Compound & Symmetry & System & experimental value & Method & Remark & Result \\
\hline
Mg3ZnSO3 & Amm2 & - & - & PBEsol & - & electron effective mass 0.27 m0 \\
SnSiC2 & P-4m2 & - & - & MACE-MPA-0+D3(BJ) (machine-learned potential) & - & Debye temperature (elastic) 561.0 K \\
cubic Cs2AgInCl6 & - & - & - & PET-OMAD-S (machine-learned potential) & - & heat of formation -1.44 eV/atom \\
zeta′-Au5Sn & - & Pd substitutional on Au (next to 10 Au and 2 Sn), 5% Pd substitution & - & PBE & - & electronic density of states near the Fermi level (within about 0.4 eV) 0.303 states/eV per atom \\
Ti2SiGe & Pmmm & neutral Si vacancy, 32-atom cell & - & PBE & - & electronic density of states near the Fermi level (within about 0.4 eV) 0.690 states/eV per atom \\
clinopyroxene MgGeO3(001) & - & t_film = 5.1 Å & bulk MgGeO3 (Pbca): optical gap = 5.68 eV (polycrystal, 295 K, diffuse reflectance) & HSE06@PBE & - & computed lowest direct band-gap energy E_dir 4.545 eV \\
GeSi4C & P3m1 & As substitutional on Ge, at a (0001) biaxial strain of -2% (ordered structure's axes), site fraction 1/4 & - & GFN1-xTB (tight binding) & - & electronic density of states near the Fermi level (within about 0.4 eV) 0.227 states/eV per atom \\
Pt2Si3(0001) & P63/mmc & t_film = 6.0 Å & - & optB88-vdW & doubtful: it includes the strain energy of another functional's geometry & surface energy γ 1.27 J/m2 \\
Nb4CN4 & I4/m & - & - & PBE & - & mass per unit volume 6.974 g/cm^3; avg. NN distance rNN 2.111 Å; lattice parameter a 7.027 Å; length of lattice vector c 4.240 Å; average distance between N and its 4 nearest neighbours 2.167 Å; average distance between C and its 4 nearest neighbours 2.094 Å \\
AuSbO4 & C2/c & - & - & PBE & doubtful & heat of formation -0.76 eV/atom \\
YN & P63/mmc & - & - & r2SCAN & - & lattice parameter a 4.018 Å; length of lattice vector c 4.905 Å \\
Al3Ga3P2As3Sb & Cm & - & - & GFN1-xTB (tight binding) & - & polycrystalline shear modulus in the Voigt-Reuss-Hill approximation 28.77 GPa; VRH Young's modulus 75.06 GPa; highest zone-center phonon frequency of the computed cell 368.5 cm-1; enthalpy of mixing ΔH_mix from the Cm end members Ga6P2As3Sb and Al6P2As3Sb -32.99 meV atom⁻¹; Poisson's ratio (Voigt–Reuss–Hill average) 0.305; Vickers hardness (empirical model) 4.344 GPa \\